PET-OMat, on slabs that it relaxed and DFT didn't run on N₂SeTi₂ (space group P3̄m1) finished: mean surface energy γ of the equilibrium morphology, with slab geometries optimised by an ML potential alone = 0.50 J m-2, fraction of the equilibrium crystal shape covered by its dominant {hkl} family, from slabs relaxed only with a machine-learning potential = 55 %, Wulff shape flatness (slabs relaxed with an MLIP only) = 1.71, elongation of the equilibrium crystal habit, based on surface slabs optimised with a machine-learned potential alone = 1, sphericity of the equilibrium crystal shape (MLIP-only slab relaxation) = 0.82
DFT (r2SCAN) run on B₂Co₂Er (space group I4/mmm) finished: V/N = 11.4 Å3/atom
DFT (r2SCAN) run on MnP-type iron monophosphide finished: maximum local magnetic moment = 1.17 Bohr magnetons, magnetization = 0.00 T, abs((N_↑ − N_↓)/(N_↑ + N_↓)) at EF = 0.0 %, energy advantage of parallel spin alignment over the best alternative arrangement = -74 meV per magnetic atom [experiment: ordered moment 0.46 μB (MnP-type orthorhombic, helimagnetic, for Fe, neutron diffraction)]
DFT (r2SCAN) run on (110)-oriented GaPd₂Zr surface (space group Fm3̄m) finished: surface energy per unit area = 1.44 J m-2
DFT (r2SCAN) run on (101̄2)-oriented GeLaPd surface (space group P6₃/mmc) finished: electron work function = 3.78 eV
DFT-PBE run on AuLa (space group Fm3̄m) finished: ΔHf = -0.70 eV per atom
HSE06 with charge correction, band edges from PBE+U corrected to HSE06 run on C in 1000 nm of Ga21In15N36, doped to 7e16 cm⁻³ finished: trap level above the valence band edge = 0.7837 eV
DFT (r2SCAN) run on AgCs₂Pt₃Tl₄ (space group P6/mmm) finished: ΔHf = -0.19 eV per atom
r2SCAN+rVV10 run on BeBr₄Ga₂ (space group P2₁2₁2₁) finished: ΔHf = -0.77 eV per atom
DFT (r2SCAN) run on (110)-oriented O₃PaTl surface (space group Pm3̄m) finished: surface energy per unit area = 0.95 J m-2
DFT (r2SCAN) run on As₄Ni₄RbY (space group P4/nmm) finished: magnetic moment per atom = 0.00 Bohr magnetons per atom
r2SCAN+rVV10 run on In₃Pt₂ (space group P3̄m1) finished: ΔHf = -0.59 eV per atom